Simulation summary

At the PBEsol level, the lithium magnesium hydride Li2MgH4 in I4/mmm, #139 shows a ρ of 0.975 g/cc, a mean nearest-neighbour (NN) spacing of 1.820 Å, an a-axis length of 3.671 Å, a cell length c of 10.67 Å and a ⟨d⟩ from the Li site to its 9 NNs of 2.449 Å.
At the HSE06 level, C54 TiGe2 in Fddd, #70 (-0.5% uniaxial strain parallel to [001]) shows a N(E) within ~0.2 eV of E_F of 0.267 states/eV per atom, a strain energy per atom of 0.246 meV atom⁻¹ and a σ (uniaxial, tension positive) of -1.283 GPa.
According to PET-OMat-S (machine-learned potential), vacancy-ordered double perovskite Cs2PtCl6 in Fm-3m has a mean atomic volume of 33 Å³/atom. Experiment gives Cs2PtCl6 (Fm-3m) a volume of 29.35 Å³/atom (diffraction).
At the r2SCAN-L level, Ge1 Si1 Ti2 in Cmmm, #65 shows a computed band gap of 0.0 eV.
At the HSEsol level, the titanium vanadium germanide TiVGe in I4/mmm, #139 (+1% uniaxial strain parallel to [100]) shows a N(E) within ~0.2 eV of E_F of 0.391 states/eV per atom, a strain energy per atom of -0.057 meV atom⁻¹ and a σ (uniaxial, tension positive) of -0.120 GPa.
At the SCAN+rVV10 level, the aluminum nitride AlN (+1% uniaxial deformation along [0001], cell otherwise fixed) shows a computed band gap of 4.9 eV. Experiment gives unstrained AlN (wurtzite, P63mc) a band gap of 5.9 eV (300 K).
At the r2SCAN level, Au3 P1 S4 in Pmn2_1, #31 (remark: doubtful: it relaxed to a cell whose proportions differ from the given one's by over 8%) shows a mean atomic volume of 24 Å³/atom.
At the HSE12 level, ScZrPd6 in P4/mmm shows a computed band gap of 0.0 eV.
At the PET-MAD-S 1.6 (machine-learned potential) level, the Hf-Rh-Pt compound HfRhPt in P6_3/mmc, #194 (remark: without LO-TO splitting) shows a highest phonon wavenumber at q = 0 (without LO–TO splitting) of 178 1/cm.
At the MS0 level, LiScPb2O6 in R3 (+1.6% uniaxial strain along [11-20], other dimensions held) shows a computed smallest direct gap of 1.364 eV.
According to r2SCAN, the V-Ru-Pt-Au compound V2Ru2Pt3Au in Fmmm, #69 (remark: doubtful) has a mean atomic volume of 15 Å³/atom.
At the r2SCAN level, Al1 As1 B1 Ga1 In1 N3 in P1, #1 shows a compression modulus of 156 GPa.
According to HISS, the barium ruthenium lead oxide BaRuPb2O6 in R-3, #148 (constrained to the CaRuPb2O6 lattice) has a total magnetic moment per atom of 0.2 Bohr magnetons per atom.
According to LDA, the mercury tin selenide HgSnSe in P3m1, #156 has a compression modulus of 40 GPa.
At the HSE06 level, the indium aluminum gallium sulfide In2AlGaS4 in Cm, #8 (+1% (010) biaxial strain, out-of-plane dimension fixed) shows a computed smallest direct gap of 2.184 eV.
According to HISS, the hafnium tantalum vanadium nitride HfTa2V3N6 in P-6m2, #187 has a N(E) within ~0.4 eV of E_F of 0.161 states/eV per atom.
At the MS2 level, wurtzite ZnS in P6_3mc, #186 (biaxial ε_∥ = -1%, (10-10) plane) shows a computed band gap of 2.6 eV. As measured, unstrained ZnS (2H, P63mc) has a band gap of 3.91 eV (2 K, gap at Gamma).
At the r2SCAN level, Cd1 Ge1 Se4 Zn1 in I-4, #82 (-2.4% uniaxial strain parallel to [100]) shows a minimum optical phonon frequency ω_min at the Γ point (imaginary modes negative) of 62.96 1/cm, a mean high-frequency relative permittivity of 6.955 and a direction-averaged n(0) of 2.637.
At the LDA level, the gold vanadium selenide Au3VSe4 in P-43m, #215 shows a minimum optical phonon frequency ω_min at the Γ point (imaginary modes negative) of 32.88 1/cm.
According to r2SCAN, the W-Mo-Ru compound WMoRu6 in P-6m2, #187 has a N(E) within ~0.2 eV of E_F of 0.988 states/eV per atom.
According to vdW-DF-cx, the lithium silver bromide Li4AgBr5 in R3m, #160 has a formation energy of -1.5 eV/atom.
At the r2SCAN level, the gallium aluminum phosphide GaAl4P5 in I-4, #82 (remark: without LO-TO splitting) shows a highest phonon wavenumber at q = 0 (without LO–TO splitting) of 441 1/cm.
According to MACE-MPA-0 (machine-learned potential), Ag1 Cu2 Sb1 Te4 in I-42m, #121 (biaxial ε_∥ = -1.5%, (110) plane) has a mean atomic volume of 30 Å³/atom.
At the mBJ level, Al1 Ca1 O1 Sb1 in P6_3mc, #186 shows a computed band gap of 1.9 eV.
According to PBEsol, the scandium bismuth oxide ScBiO4 in Cmmm, #65 has a compression modulus of 159 GPa.
At the SevenNet-l3i5 (machine-learned potential) level, Ba2Sn3O8 in C2/m (-1.5% biaxial strain in the (001) plane) shows a strain energy per atom of 2.827 meV atom⁻¹ and an average in-plane stress (tensile positive) of -1.809 GPa.
According to r2SCAN, La2Rh3Zn in R-3m has a ρ(300 K) of 34 μΩ cm.
According to vdW-DF2, CIN in R3m (at 4 GPa) has a mean atomic volume of 22 Å³/atom.
At the AM05 level, the tantalum palladium sulfide TaPdS2 in R-3m, #166 (constrained to the VPdS2 lattice) shows a N(E) within ~0.2 eV of E_F of 0.262 states/eV per atom and a Fermi-surface average of v_F of 5.963 10⁵ m/s.
According to r2SCAN, the tungsten aluminum oxide WAlO4 in C2/m, #12 (+1% (010) biaxial strain, out-of-plane dimension fixed) has a computed band gap of 1.4 eV.
According to r2SCAN, As2 Ga1 In4 P3 in Imm2, #44 has a ρ of 4.996 g/cc, a mean nearest-neighbour (NN) spacing of 2.536 Å, an a-axis length of 4.159 Å, a b-axis length of 4.169 Å, a cell length c of 29.59 Å and a ⟨d⟩ from the As site to its 4 NNs of 2.584 Å.
At the r2SCAN+D3(BJ) level, the tantalum sulfide Ta3S2 in I4/mmm, #139 shows a N(E) within ~0.2 eV of E_F of 0.433 states/eV per atom.